DFT results

According to r2SCAN+rVV10, Cu2MgSiTe4 (I-4) has a net moment of 0.0 μB/atom.
At the r2SCAN+U level, VSbO5 (C2/c, #15) shows a calculated band gap of 2.4 eV.
According to DFT-PBEsol, CoGe2 (Cmce, #64) has a bulk modulus of 147 GPa.
At the hybrid DFT (HSE06) level, K2Ag2GeSe4 (Fddd, #70) shows a calculated least direct gap of 2.10 eV.
According to hybrid DFT (HSE06), AgZn2InTe4 (I-42m, #121) has a calculated least direct gap of 1.52 eV and a calculated band gap with spin-orbit coupling of 1.24 eV.
At the r2SCAN+rVV10 level, the P4O7 (001) surface (P21/c, #14) shows a surface energy of 0.2 J/m2.
At the r2SCAN+rVV10 level, Sr4GaSb (Pnma, #62) shows a shear modulus of 17 GPa and a Young's modulus of 43 GPa.
At the DFT (r2SCAN) level, BaZnO2 (Cmcm, #63) shows a density of 6.28 g/cm³, an energy above competing phases of 6 meV/atom and a cohesive energy of 4.53 eV/atom.
According to DFT (r2SCAN), Gd2Re3Os (P63/mmc) has a bulk modulus of 207 GPa.
At the DFT (r2SCAN) level, the Fe3Ir13 (111) surface (Amm2, #38) (remark: on the FeIr3 side of (111), O next to Fe and Ir, H to Ir) shows an energy of H2O's fragments side by side in r2SCAN of -1.09 eV.
According to r2SCAN+rVV10, antiperovskite Na3OCl has a volume of 18 Å³/atom. Experiment gives it a volume of 18.18 Å³/atom (diffraction).
At the DFT (r2SCAN) level, Ta4Nb4Ru (I4/mmm, #139) shows a volume of 17 Å³/atom.
According to hybrid DFT (HSE06), K2PdC2 (P-3m1) has a calculated least direct gap of 2.29 eV and a calculated band gap with spin-orbit coupling of 2.19 eV. In experiments on it, the smallest direct gap is 2.55 eV (powder, diffuse reflectance) and the optical gap is 2.55 eV (at the absorption edge's inflection point, at an unstated temperature, by diffuse reflectance, on a powder).
At the DFT (r2SCAN) level, a v_Ir[0] center in IrZn3 (Pm-3m, #221) (iridium-rich environment) shows a defect formation energy of 0.5 eV.
At the a fit to the RPA's screening (on r2SCAN's bands) level, BaTm2ZnO5 (Pnma) shows an inverse range of the screening of 1.43 Å⁻¹.
At the r2SCAN+rVV10 level, KErBr4 (P2/c, #13) shows an energy of formation of -2.1 eV/atom.